DFT results

- strontium mononitride (C2/m), +2.25% shear strain between [100] and [010]: CHGNet 0.3.0 (machine-learned potential) strain energy 0.148 meV per atom, shear stress component 0.049 GPa
- Pd3Cu5Ru (Imm2): PBEsol near-Fermi-level density of states (DOS, window half-width ≈ 0.2 eV) 0.934 states/eV per atom, spin polarisation in the vicinity of the Fermi level -23.06 %, highest spin moment of any atom 0.828 Bohr magnetons
- Co2SrSiGe (I4mm), on the lattice of SrRh2SiGe: PBEsol+SOC near-Fermi-level density of states (DOS, window half-width ≈ 0.2 eV) 0.672 states/eV per atom, highest spin moment of any atom 0.314 Bohr magnetons, maximum absolute local orbital moment 0.012 Bohr magnetons
- C20H14N2 (P-1): LDA conduction-band effective mass 3.50 m₀
- RhNiTi4 (P4/mmm): SevenNet-0 (machine-learned potential) G_VRH 38.23 GPa, Young's modulus (Voigt–Reuss–Hill average) 106.8 GPa, elastic stiffness c11 211.0 GPa, elastic stiffness c12 147.0 GPa, elastic stiffness c13 151.6 GPa, elastic stiffness c33 233.4 GPa
- MnFe8Pd2Ni (Pmm2): PBEsol (remark: doubtful) heat of formation 0.06 eV per atom
- ordered Mg0.25Zn0.75O (Pm), +1.5% uniaxial strain along [001], other dimensions held: PET-OMat-S (machine-learned potential) strain energy 1.588 meV per atom, stress along the uniaxial loading direction (positive for tension) 2.767 GPa
- CoRu4V5 (P4/mmm): r2SCAN (remark: doubtful: the average over energy may be far from the value at the Fermi level itself, and can even change the other way) near-Fermi-level density of states (DOS, window half-width ≈ 0.2 eV) 0.889 states/eV per atom
- BaCrSe3 (Pm-3m): r2SCAN-L (remark: not the ground state) heat of formation -1.12 eV per atom
- C8H4N2S2 (P21/c), at 2 GPa: r2SCAN+rVV10 (remark: doubtful) conduction-band effective mass 3.86 m₀
- Bi3Hg4K (P4/mmm), -4.5% biaxial strain in the (001) plane, other dimensions held: r2SCAN avg. NN distance rNN 3.034 Å, distance from mercury to the closest atom in its first coordination shell 2.911 Å, maximum first-shell Hg–neighbour separation r_max 3.126 Å
- Mn (P63/mmc): PET-OMAD-S (machine-learned potential) atomic volume 10.3 Å^3/atom; vs experimental value: Mn (I-43m): volume = 12.20 Å³/atom (diffraction)
- MgMnNb6 (Pm-3), on the lattice of Nb6MnAl: r2SCAN avg. NN distance rNN 2.563 Å, ⟨d⟩ from the Mg site to its 12 NNs 2.884 Å
- Sn4AgRu2 (R-3m): WC calculated band gap 0.00 eV
- Hf3ScC2Te2 (P-6m2): r2SCAN density 10.10 g/cm^3, avg. NN distance rNN 2.484 Å, a 3.525 Å, c-axis length 26.27 Å
- tetrataenite (FeNi), +2.25% uniaxial strain along [110], other dimensions held: r2SCAN lowest zone-center optical phonon frequency (negative if imaginary) 200.8 cm^-1
- Sc2CdO4 (Fd-3m), at 4 GPa: r2SCAN atomic volume 12.8 Å^3/atom
- HfTiVTe6 (P3m1), +0.8% biaxial strain in the (0001) plane: rev-vdW-DF2 atomic volume 27.3 Å^3/atom
- NbTl2O3F (I4mm): LAK calculated band gap 2.25 eV
- zinc tin nitride (P21/c): r2SCAN+D3(BJ) density 6.281 g/cm^3, avg. NN distance rNN 2.025 Å, a 5.703 Å, b 6.697 Å, c-axis length 5.874 Å, β angle of the conventional unit cell 90.97 deg
- PbCs2F2Br4 (C2/m): r2SCAN (remark: doubtful) hole effective mass mh* harmonically averaged over directions 1.246 m₀
- Al2GaAs3 (P3m1): r2SCAN G_VRH 44.75 GPa, Young's modulus (Voigt–Reuss–Hill average) 112.0 GPa, elastic stiffness c11 140.7 GPa, elastic stiffness c12 49.46 GPa, elastic stiffness c13 32.86 GPa
- Mg2TaN3 (C2/c), +1.5% uniaxial strain along [010], other dimensions held: HSE06 conduction-band effective mass 0.58 m₀
- YTa7O19 (P-6c2), +1% biaxial strain in the (0001) plane: r2SCAN strain energy 3.448 meV per atom, avg. in-plane stress (+ = tension) 4.351 GPa
- BaMgAg2Al (C2): PBEsol atomic volume 24.2 Å^3/atom
- SrSO (Imm2): HSE06 density 3.543 g/cm^3, avg. NN distance rNN 1.930 Å, a 4.489 Å, b 6.009 Å, c-axis length 4.715 Å, ⟨d⟩ from the Sr site to its 2 NNs 2.453 Å
- SnAl2GaLa2 (P-6m2): PBEsol heat of formation -0.61 eV per atom
- C4H2N2Se4 (P21/c), at 4.5 GPa: rVV10 near-Fermi-level density of states (DOS, window half-width ≈ 0.4 eV) 0.252 states/eV per atom
- SnBeNa2P2 (P3m1): HSE06 heat of formation -0.41 eV per atom
- NdScSb (I4/mmm): LDA+U near-Fermi-level density of states (DOS, window half-width ≈ 0.2 eV) 2.118 states/eV per atom, spin polarisation in the vicinity of the Fermi level 62.59 %, highest spin moment of any atom 3.664 Bohr magnetons
- CdTiO3 (Pnma), +0.8% uniaxial strain along [001]: PBEsol strong-absorption onset (α = 10 μm⁻¹) 2.574 eV, reflectance (589 nm) 26.85 %, RI at 589 nm 3.151, extinction coefficient at 589 nm 0.001, RI at 193 nm 1.978, extinction coefficient at 193 nm 1.243
- Sb3Ga3N5As (P3m1): N12 near-Fermi-level density of states (DOS, window half-width ≈ 0.4 eV) 0.238 states/eV per atom